Within r²SCAN, tetragonal barium manganese arsenide (BaMn₂As₂) in I4/mmm is found to have a density of 5.63 g/cm³, a formation energy with respect to competing phases of -182 meV per atom and a cohesive energy of 3.84 eV atom⁻¹.
Within r²SCAN, hexagonal Zr₄AlN₂ (0001) in P6₃/mmc (remark: on (0001), next to Zr) is found to have a r2SCAN H₂* dissociation barrier of 0.02 eV, an E_TS(H₂ dissociation, r²SCAN) of -0.36 eV and a r2SCAN dissociative adsorption energy of H₂ (adjacent fragments) of -2.26 eV.
Within r²SCAN, tetragonal Zr₄RuPd in I422 is found to have a calculated energy band gap of 0.00 eV.
Within the study of adsorption in HSE06 (starting from r2SCAN's structures), tetragonal Sc₃MgAg₄ (001) in P4/mmm is found to have a HSE06 adsorption energy of O of -1.351 eV.
Within the study of adsorption in HSE06+D4 (starting from r2SCAN's structures), orthorhombic BaAg₂SnTe₄ (010) in I222 is found to have a HSE06-D4 adsorption energy of CO of -0.41 eV.
Within RPBE, orthorhombic Li₃Ca₂ (111) in Fdd2 (remark: on the Li2Ca side of (111), next to Ca and Li) is found to have a final-state energy E_FS for NH₃ dissociation (adjacent fragments, RPBE) of -1.57 eV.
tetragonal MgHg₂ZnTe₄ in I4̄2m was studied in r2SCAN+rVV10, where its volume per atom equals 32.6 Å³ per atom.
L10 platinum manganese was studied in r²SCAN, where its largest atomic magnetic moment equals 4.04 Bohr magnetons, its spontaneous magnetization equals 0.00 T, its magnitude of the spin polarisation P at the Fermi energy equals 0.00 % and its energy gain of the FM state over the most stable alternative spin configuration equals -185 meV per magnetic atom. Measurements on it find an ordered moment of 4.3 μB (powder, for Mn, 295 K, neutron diffraction).
tetragonal AgCuInGaTe₄ in I4̄ was studied in r2SCAN+rVV10, where its formation energy equals -0.32 eV atom⁻¹.
tetragonal Fe₅SiB₂ (001) in I4/mcm was studied in RPBE, where its H adsorption energy (RPBE) equals -0.228 eV.
Si at the As position (Si_As) in tetragonal MgCdSn₂As₄ in I4̄ was studied in the study of a defect (r2SCAN+rVV10, against HSE06's band edges), where its mid-gap defect formation energy in the most favourable chemical-potential limit equals 1.59 eV and its defect formation energy E_f (most stable site, E_F at mid-gap, growth conditions favoring the defect) equals 1.59 eV.
Within optB86b-vdW, rhombohedral silver bismuth sulfide (AgBiS₂) in R3̄m is found to have a net magnetic moment μ of 0.00 Bohr magnetons per atom.
Within r²SCAN, orthorhombic V₅GaC₂ (013) in Immm is found to have a WF of 3.87 eV.
monoclinic Ag₂Al₂Se₃S in C2 was studied in HSE, where its calculated energy band gap equals 2.50 eV.
tetragonal BiTh₂N₂ in I4/mmm was studied in r²SCAN, where its formation energy equals -1.73 eV atom⁻¹.
Within the study of a defect (r2SCAN+rVV10, against HSE06's band edges), vanadium at the Mo position in 3R-molybdenum diselenide is found to have a mid-gap defect formation energy in the most favourable chemical-potential limit of -0.12 eV and a defect formation energy E_f (most stable site, E_F at mid-gap, growth conditions favoring the defect) of -0.12 eV.